With DFT (PBEsol), we obtain for Co3 Cu5 (Im$\bar{3}$m, cubic) a min. optical phonon freq. at Γ (imag. as negative) of -83.01 cm⁻¹.
With HSE06@PBE, we obtain for K1 Nb1 O3 (R$\bar{3}$, rhombohedral) a calculated band gap of 6.00 eV.
With DFT (PBEsol), we obtain for Hf1 O10 Ti1 W2 (Pmm2, orthorhombic) a ΔH$_f$ of -2.60 eV/atom.
Calculations on stannite-type Cu$_2$ZnSnSe$_4$ (+2.4% (001) biaxial strain, out-of-plane dimension fixed) with r2SCAN meta-GGA yield a mean distance to the closest neighbouring atom of 2.479 Å, a min. Zn–1NN distance of 2.518 Å and a longest Zn–neighbour distance in the first coordination sphere of 2.518 Å.
Calculations on Li2O (Fm-3m) (+3.6% biaxial strain in the (001) plane, other dimensions held) with rigid-ion Morse (force field) yield a min. optical phonon freq. at Γ (imag. as negative) of 406.2 cm⁻¹.
Calculations on Sn6GeSi9 (R3m) (-0.5% uniaxial strain along [11-20]) with PET-MAD-S 1.6 (machine-learned potential) yield a volume of 25.5 A^3/atom.
With DFT-LDA, we obtain for an isolated sheet of ordered GeS$_{0.5}$Se$_{0.5}$ a CBM depth below vacuum of 3.55 eV.
Calculations on cubic GeSe (at a pressure of 1.5 GPa) with PW91 yield a volume of 22.2 A^3/atom. In experiments on GeSe (Pnma) at ambient pressure, the volume is 22.57 Å³/atom (diffraction).